First-principles data

crystal & space group & case & method & remark & result & lab value \\
\hline
Cl1 H1 Na2 & R$\bar{3}$m & ε$_{biax}$ = +3% in the (0001) plane, all other strains zero & LDA & - & energy relative to the unstrained cell 5.932 meV/atom; mean in-plane stress, positive in tension 1.722 GPa & - \\
Ga2Al2GeO8 & Cm & +1.6% biaxial strain in the (001) plane & PBE & - & volume 11.0 Å³ per atom & - \\
Hf1 Mg2 O6 Sn1 & R3 & - & SevenNet-0 (machine-learned potential) & - & lowest optical phonon at the zone centre (negative if imaginary) 159.3 cm⁻¹ & - \\
Sc2In3Al3N8 & Cmm2 & - & PET-OMAD-S (machine-learned potential) & - & lowest optical phonon at the zone centre (negative if imaginary) 95.79 cm⁻¹ & - \\
Hf1 N3 Ta2 & P$\bar{3}$m1 & - & PBE & - & formation energy -1.16 eV per atom & - \\
Ni1 Ru1 Si1 & F$\bar{4}$3m & - & LDA & without LO-TO splitting & highest zone-center phonon frequency 296 cm⁻¹ & - \\
Cd2 Mg1 O4 Zn1 & Pm & strained +5.4% in shear between [100] and [010] & r2SCAN & - & mean distance to the nearest neighbour 2.026 Å; shortest distance from Mg to its first shell of neighbours 1.955 Å; longest distance from Mg to its first shell of neighbours 1.993 Å & - \\
CsCl-type NiSi & - & - & PBE & - & density 6.289 g/cm³; mean distance to the nearest neighbour 2.460 Å; lattice constant a 2.840 Å; mean distance from the Si site to its 8 nearest neighbours 2.460 Å & NiSi (Pnma): density = 5.93 g/cm³ \\
ordered Mg$_{0.5}$Hg$_{0.5}$S & R3m & -2.4% strain along [11$\bar{2}$0], no Poisson relaxation & LDA & - & energy relative to the unstrained cell 4.160 meV/atom; uniaxial stress, positive in tension -2.307 GPa & - \\
Nb2 O5 & P2/m & - & MACE-MPA-0+D3(BJ) (machine-learned potential) & doubtful & energy relative to the I4/mmm structure -172.3 meV/atom & - \\
cubic perovskite SrNbO$_{3}$ & - & ε$_{biax}$ = -2.25% in the (001) plane, all other strains zero & PBE & - & mean distance to the nearest neighbour 2.156 Å; shortest distance from Sr to its first shell of neighbours 2.803 Å; longest distance from Sr to its first shell of neighbours 2.836 Å & - \\
HfZrO4 & Cmmm & - & PBE & - & formation energy -3.48 eV per atom & - \\
Hf1 O3 Sr1 & Pm$\bar{3}$m & under 20 GPa & PBEsol & - & volume 12.5 Å³ per atom & - \\
PbSn4S5 & I4/mmm & -2% uniaxial strain along [110] & PBEsol & - & mean transverse strain 0.173 % & - \\
AsTe & Fm-3m & +1% biaxial strain in the (001) plane & PBEsol & - & volume 25.4 Å³ per atom & - \\
CuInSn2P4 & I-4 & - & PBE & without LO-TO splitting & highest zone-center phonon frequency 328 cm⁻¹ & - \\
GaTaCGe & R3m & - & revPBE & - & density of states within about 0.2 eV of the Fermi level 0.499 states/eV per atom; mean Fermi velocity 4.468 10⁵ m/s & - \\
Au1 Ga2 In1 Sb4 & Pmm2 & - & PBEsol & - & formation energy -0.01 eV per atom & - \\
Cs2 Mn1 O4 Tl2 & P2$_{1}$/m & - & PBE+U & - & largest spin moment on one atom 2.980 μB & - \\
KLaTi2O6 & Amm2 & +1% uniaxial strain along [001] & MACE-MPA-0+D3(BJ) (machine-learned potential) & - & volume 12.0 Å³ per atom & - \\
Pb1 S1 Se1 Sn1 & Pm & uniaxially strained by -2.25% along [010] & GW (G0W0 from PBEsol) & - & calculated smallest direct gap 1.017 eV & - \\
buetschliite (K$_{2}$CaC$_{2}$O$_{6}$) & - & -2% equibiaxial strain in (10$\bar{1}$0) & PBEsol & - & strain normal to the (10-10) plane 1.260 % & - \\
Cd2 Cl6 Zn1 & P$\bar{3}$m1 & uniaxially strained by +1.5% along [11$\bar{2}$0] & PBE & - & mean electron effective mass 0.71 electron masses & - \\
SnO2 & P3221 & - & MACE-MPA-0 (machine-learned potential) & - & volume 19.4 Å³ per atom & SnO2 (P42/mnm): volume = 11.92 Å³/atom (diffraction) \\